First-principles data

Q: What does PET-OMat-S (machine-learned potential) give for BaMg2AgAu in I4mm?
A: The cell volume per atom is 26.6 Å³/atom.

Task: estimate the revM11 result for Al₂CO in P4̄m2 (+3% biaxial strain in the (001) plane).
Answer: calculated Eg 7.69 eV

Q: What does DFT-r2SCAN give for GaSi₂Y in P4/mmm (on the lattice of YGaAl2)?
A: The electronic density of states near the Fermi level (within about 0.2 eV) is 0.356 states/eV per atom, the direction-averaged ωp is 7.022 eV, the Drude ħω_p (ab-plane component) is 7.218 eV, the unscreened plasma frequency along c is 6.613 eV, the product of resistivity and electron mean free path, averaged over directions is 10.85 10⁻¹⁶ Ω m² and the ρλ perpendicular to the c-axis is 10.35 10⁻¹⁶ Ω m².

Task: estimate the DFT-r2SCAN result for CuInSc₂ in P4/mmm.
Answer: D_calc 5.661 g cm⁻³, mean nearest-neighbour (NN) spacing 2.885 Å, cell parameter a 3.331 Å, c 7.091 Å and ⟨dNN⟩ (Cu site, 8-fold coordination) 2.815 Å

Task: estimate the DFT-HSE06 result for FrNbS₄Tl₂ in I4̄2m.
Answer: calculated Eg 3.36 eV

Q: What does N12 give for Au2CdSiTe4 in I-42m?
A: The modulus of rigidity (Hill average) is 17.36 GPa, the Young's modulus E in the Hill approximation is 46.74 GPa, the elastic stiffness constant C11 is 65.34 GPa, the elastic stiffness constant C12 is 43.19 GPa, the elastic stiffness constant C13 is 43.97 GPa and the elastic stiffness constant C33 is 62.64 GPa.

Task: estimate the PBEsol+SOC result for Hg3AsClI2 in Pm (remark: doubtful: the gap is so narrow that the bands may be inverted).
Answer: harmonic mean of the directional hole effective masses 0.084 m0

Task: estimate the DFT-r2SCAN result for Cu₃Rh₂ in I4/mmm (at 16 GPa).
Answer: lowest Γ-point phonon frequency excluding acoustic modes (imaginary reported as negative) 115.9 cm⁻¹

Task: estimate the MACE-MPA-0 (machine-learned potential) result for Cu₂S₂Se₂SiZn in Fmm2 (-3% biaxial strain in the (001) plane, other dimensions held).
Answer: lowest Γ-point phonon frequency excluding acoustic modes (imaginary reported as negative) 64.39 cm⁻¹

Task: estimate the MACE-MPA-0+D3(BJ) (machine-learned potential) result for BiI₆InRb₂ in R3 (at 1 GPa) (remark: doubtful: it relaxed to a cell whose proportions differ from the given one's by over 8%).
Answer: cell volume per atom 42.4 Å³/atom

Task: estimate the PET-OMat-S (machine-learned potential) result for AlO₃Sc in Pmc2₁.
Answer: cell volume per atom 10.3 Å³/atom
In the lab, AlO3Sc (Pnma) shows a volume of 9.30 Å³/atom (283 K, diffraction).

Q: What does DFT-PBEsol give for CuHfNi₂ in I4/mmm (remark: without LO-TO splitting)?
A: The top zone-centre optical mode is 218 cm⁻¹.